According to r²SCAN+rVV10, a nanosheet of ordered NiCl1.5Br0.5 [C2/m, no. 12] (2-layer-thick film) has an ionisation energy of 6.89 eV.
According to GGA-PBE, the (11-20) surface of ScZnInO4 [R3m] (8.5 Å film) has an ionisation energy of 5.12 eV.
According to AM05, the (010) surface of Sc2In2AlN5 [Imm2] (6.9 Å film) has an ionisation energy of 4.03 eV.
According to r2SCAN meta-GGA, tetragonal SrTiO3 (100) [I4/mcm, no. 140] (film thickness 8.3 Å) has an ionisation energy of 6.36 eV. Experimentally, SrTiO3 (cubic perovskite, Pm-3m) has an ionisation energy of 7.5 eV ((001) face, photoelectron spectroscopy).
According to HSEsol, diamond cubic Si (111) [Fd-3m, no. 227] (15.8 Å thick hydrogen-passivated film) has an ionisation energy of 5.14 eV.
According to HSE06@PBE, wurtzite ZnSe (10-10) [P63mc, no. 186] (film thickness 3.4 Å) has an ionisation energy of 6.39 eV. In experiments on ZnSe (F-43m), the ionisation energy is 6.76 eV.
According to HSE06@PBE, θ-Al2O3 (100) [C2/m, no. 12] (film thickness 11.5 Å) has an ionisation energy of 8.29 eV.
At the HSE06 hybrid DFT level, MgTe3 (100) [P-421m, no. 113] (film thickness 15.5 Å) (remark: doubtful: the cells may differ in a second way, such as a distortion that only some of them made, so their differences needn't come from the stated change) shows an ionisation energy of 5.12 eV.